Simulation summary

Calculations on Al2GaAs3 (I-4m2, #119) with SevenNet-l3i5 (machine-learned potential) yield a lowest q = 0 optical phonon frequency ν_opt (minus sign if imaginary) of 82.95 cm-1.
Calculations on CoNiSb6 (C2/m, #12) (+2% biaxial strain parallel to (001)) with DFT-PBE yield a lattice parameter a of 13.21 Å, a cell parameter along the b axis of 9.362 Å, a lattice parameter c of 9.207 Å, a density ρ of 7.099 g/cc, an average nearest-neighbour interatomic distance of 2.570 Å and a min. Sb–1NN distance of 2.545 Å.
Calculations on ordered Al0.5In0.5N (Cm, #8) with DFT-PBEsol (remark: doubtful) yield an ε_s of 10.9.
Calculations on ordered Mg0.25Cd0.75O (Amm2, #38) with PET-OMat-S (machine-learned potential) yield a mean atomic volume of 16.5 A^3/atom.
With DFT-PBEsol, we obtain for FeNiB (Ima2, #46) (+2.4% [010] uniaxial strain, lateral dimensions fixed) an average nearest-neighbour interatomic distance of 2.118 Å, a min. Fe–1NN distance of 2.137 Å and a distance from Fe to its farthest first-shell neighbor of 2.710 Å.
With DFT (r2SCAN), we obtain for SnSi2Ge3 (Cc, #9) (-0.75% biaxial strain parallel to (001)) a mean atomic volume of 23.2 A^3/atom.
When KNbO3 (Pm-3m) is measured, the electronic permittivity is 4.69. When KNbO3 (Amm2) is measured, the refractive index is 2.3. When KNbO3 (orthorhombic, Amm2) is measured, the size of the birefringence is 0.1789 (single crystal, at 532 nm). With DFT-PBEsol, we obtain for KNbO3 (Pm-3m, #221) a lowest q = 0 optical phonon frequency ν_opt (minus sign if imaginary) of -189.8 cm-1, an orientationally averaged electronic relative permittivity ε_r,∞ of 6.476, a long-wavelength refractive index n_∞ averaged over polarisation directions of 2.545 and an extraordinary minus ordinary refractive index of 0.000.
With DFT-PBEsol, we obtain for In2BAs3 (P3m1, #156) a lattice parameter a of 3.995 Å, a lattice parameter c of 10.04 Å, a density ρ of 5.569 g/cc, an average nearest-neighbour interatomic distance of 2.356 Å, a min. In–1NN distance of 2.552 Å and a distance from In to its farthest first-shell neighbor of 2.620 Å.